Computed values

| Compound | Space group | System | Method | Remark | Result | lab value |
|---|---|---|---|---|---|---|
| 2H-WSe2 | - | +1.6% biaxial strain parallel to (0001) | PBE+D3(BJ) | without LO-TO splitting | top optical phonon 301 cm⁻¹ | unstrained WSe2 (P63/mmc): highest zone-centre phonon = 310 cm⁻¹ (resonant Raman scattering) |
| Y3AlO6 | Cm | - | PBE | - | hole mass (harmonic mean over directions) 1.367 m_e | - |
| Hf4NbN5 | I4/mmm, tetragonal | +1.5% biaxial strain parallel to (001) | PBEsol | - | lattice constant a 3.207 Å; lattice constant c 22.31 Å; density 12.69 g/cm³; mean distance to the nearest neighbour 2.217 Å; shortest distance from N to its first shell of neighbours 2.171 Å; longest distance from N to its first shell of neighbours 2.269 Å | - |
| TaSiC2 | P3m1, trigonal | +1% biaxial strain parallel to (0001) | PBEsol | - | theoretical band gap 0.0 eV | - |
| Nb4C3N | Pm-3m, cubic | - | PET-OMat-S (machine-learned potential) | - | energy of formation -0.6 eV per atom | - |
| Ag2MgC2O6 | R-3 | on the lattice of Na2MgC2O6 | PBEsol | - | mean distance to the nearest neighbour 1.549 Å; mean distance from the Ag site to its 6 nearest neighbours 2.481 Å | - |
| MgMnNi2Cu2 | Cmc2_1, orthorhombic | - | PBE | - | volume 13 Å³ per atom | - |
| Ba2TiNbO6 | P4/mmm, tetragonal | - | PBE | - | density of states at the Fermi level 0.213 states/eV per atom | - |